Computed values

| Formula | Symmetry | Functional | Remark | Top optical phonon [cm⁻¹] | measured |
|---|---|---|---|---|---|
| GaS | R-3m | DFT-LDA | without LO-TO splitting | 364 | GaS (3R rhombohedral R-3m): highest zone-centre phonon = 362 cm⁻¹ (film, Raman) |
| InAl6Sb5As2 | Imm2, No. 44 | PET-MAD-S 1.6 (machine-learned potential) | without LO-TO splitting | 346 | - |